First-principles data

Q: What does GGA-PBEsol give for L12 Ni<sub>3</sub>Cr?
A: The cell volume per atom is 10.7 Å3/atom.

Task: estimate the GGA-PBEsol result for monoclinic lead zinc tin sulfide Pb<sub>3</sub>ZnSn<sub>2</sub>S<sub>6</sub> (C2/m).
Answer: formation energy -0.51 eV atom⁻¹

Task: estimate the DFT-LDA result for tetragonal zircon bismuth vanadate (I4<sub>1</sub>/amd) (+1.5% (001) biaxial strain).
Answer: cell volume per atom 14.2 Å3/atom
In experiments on unstrained BiVO4 (I41/amd), the volume is 14.63 Å³/atom (diffraction).

Q: What does HSE give for ZnCd3As4P4 (P1)?
A: The average distance d<sub>avg</sub> from Zn to the 4 nearest atoms is 2.542 Å.

Q: What does GGA-PBEsol give for cubic intermetallic TaAu (Pm-3m) (1/1 superlattice)?
A: The formation energy is 0.17 eV atom⁻¹.

Q: What does r²SCAN give for orthorhombic In<sub>2</sub>Se (indium(I) selenide) (Cmcm) (at the lattice parameters of In<sub>2</sub>Te)?
A: The ⟨d<sub>NN</sub>⟩ is 2.959 Å and the mean distance d<sub>avg</sub> of the 6 nearest atoms from the Se site is 3.047 Å.

Task: estimate the HSE result for rhombohedral Al<sub>3</sub>GaBAs<sub>5</sub> (R3m) (-0.75% (0001) biaxial strain).
Answer: calculated energy band gap 0.94 eV

Q: What does mBEEF give for tetragonal hafnium titanium tantalum germanide HfTiTa<sub>2</sub>Ge<sub>2</sub> (P4mm)?
A: The cell volume per atom is 17.1 Å3/atom.